First-principles data

crystal & symmetry & system & method & remark & result & experiment \\
\hline
CaCuO2 & Cmmm & +1% uniaxial strain along [001] & vdW-DF-cx & - & density of states within about 0.2 eV of the Fermi level 0.265 states/eV per atom & - \\
Ti5ZnGa2 & I4/mmm & - & SevenNet-0 (machine-learned potential) & without LO-TO splitting & highest zone-center phonon frequency 219 cm-1 & - \\
Ir$_{2}$Cu$_{3}$Al$_{3}$ & P3m1, no. 156 & ε$_{biax}$ = +0.5% in the (0001) plane & PET-OMAD-S (machine-learned potential) & - & volume 14.2 Å³/atom & - \\
RbAuF4 & P4/mmm & at 10 GPa & DFT (r2SCAN) & - & volume 16.8 Å³/atom & RbAuF4 (I4/mcm) at ambient pressure: volume = 18.86 Å³/atom (diffraction) \\
Ca2LaNbO6 & P21/c & -1% uniaxial strain along [001] & DFT (r2SCAN) & - & hole mass (harmonic mean over directions) 3.029 m_e; energy relative to the unstrained cell 0.635 meV/atom; uniaxial stress, positive in tension -1.308 GPa & - \\
CuAg$_{5}$ & Cmmm, no. 65 & - & DFT (r2SCAN) & - & longest distance from Cu to its first shell of neighbours 2.857 Å & - \\
BaSrCu$_{2}$S$_{2}$F$_{2}$ & P4mm, no. 99 & - & DFT (r2SCAN) & - & elastic constant C13 53.85 GPa; elastic constant C33 101.5 GPa; elastic constant C44 40.94 GPa; Poisson's ratio (Hill average) 0.295; longitudinal speed of sound in a polycrystal 4.705 km/s; transverse speed of sound in a polycrystal 2.538 km/s & - \\
Pd$_{3}$Cu$_{2}$In$_{2}$ & R$\bar{3}$m, no. 166 & ε$_{biax}$ = -0.5% in the (0001) plane & HSEsol & - & density of states within about 0.2 eV of the Fermi level 0.276 states/eV per atom; energy relative to the unstrained cell 0.725 meV/atom; mean in-plane stress, positive in tension -1.520 GPa & - \\
URe$_{2}$ & Fd$\bar{3}$m, no. 227 & - & hybrid DFT (HSE06) & doubtful & formation energy -0.06 eV/atom & - \\
Hf$_{5}$Mn$_{4}$Cu & P4/mmm, no. 123 & uniaxial strain ∥ [110]: +1.2% & hybrid DFT (HSE06) & - & theoretical band gap 0.00 eV & - \\
TaVAl6 & Amm2 & - & PET-OMAD-S (machine-learned potential) & - & bulk modulus 127 GPa & - \\
BiSF & P4/nmm, no. 129 & - & hybrid DFT (HSE06) & - & volume 17.8 Å³/atom & - \\